First-principles data

We ran PBE on TiSiC₂ (space group P6₃mc, hexagonal) and found that its lattice constant a is 3.238 Å, its lattice constant c is 10.41 Å, its density is 3.513 g/cm³ and its mean distance to the nearest neighbour is 1.925 Å.
We ran PET-MAD-S 1.6 (machine-learned potential) on the gallium aluminum phosphide GaAlP₂ (space group Cm, monoclinic) and found that its volume is 20.4 Å³/atom.
We ran PET-OMat-S+D3(BJ) (machine-learned potential) on In₄Te₂SeS (space group P3m1, trigonal) (-3% (0001) biaxial strain) and found that its energy relative to the unstrained cell is 12.78 meV/atom and its mean in-plane stress, positive in tension is -2.281 GPa.
We ran PBEsol on Ga₃AlAsP₂Sb (space group Amm2, orthorhombic) and found that its density is 4.522 g/cm³, its mean distance to the nearest neighbour is 2.410 Å, its lattice constant a is 8.027 Å, its lattice constant b is 8.013 Å and its lattice constant c is 11.30 Å.
When Ta₂Mo₃Co₃ intermetallic (space group Amm2, orthorhombic) (at a pressure of 6 GPa) is calculated with PBE, the density of states within about 0.2 eV of the Fermi level is 1.227 states/eV per atom.
We ran PBEsol on the aluminum vanadium nitride Al₃V₃N₈ (space group P6̄, hexagonal) and found that its density of states within about 0.4 eV of the Fermi level is 0.165 states/eV per atom.
When TaMoS2Se2 (space group P-6m2) (+1.5% uniaxial strain along [1-100]) is calculated with PBE+D3(BJ), the lattice constant a is 3.324 Å, the lattice constant c is 12.29 Å, the density is 7.115 g/cm³, the mean distance to the nearest neighbour is 2.496 Å, the shortest distance from Mo to its first shell of neighbours is 2.528 Å and the longest distance from Mo to its first shell of neighbours is 2.540 Å.
We ran r2SCAN0 on HfSi₄C₅ (space group I4̄m2, tetragonal) and found that its theoretical band gap is 2.31 eV.
We ran rigid-ion Morse (force field) on the zirconium titanium oxide ZrTiO₄ (space group Cm, monoclinic) (-1.2% (010) biaxial strain) and found that its volume is 13.4 Å³/atom.
We ran PBE on the mercury zinc tin phosphide HgZn₂Sn₃P₆ (space group P4̄m2, tetragonal) (-1% (110) biaxial strain) and found that its strain normal to the (110) plane is 1.010 %.
We ran PBEsol on ZrTiPd2Sn2 (space group P-4m2) (at 2 GPa) and found that its volume is 19.8 Å³/atom.
We ran GFN1-xTB (tight binding) on B1 AgBr (-0.5% (111) biaxial strain) and found that its theoretical band gap is 1.79 eV. As measured, unstrained AgBr (Fm-3m) has a band gap of 2.5 eV (powder, UV-vis diffuse reflectance).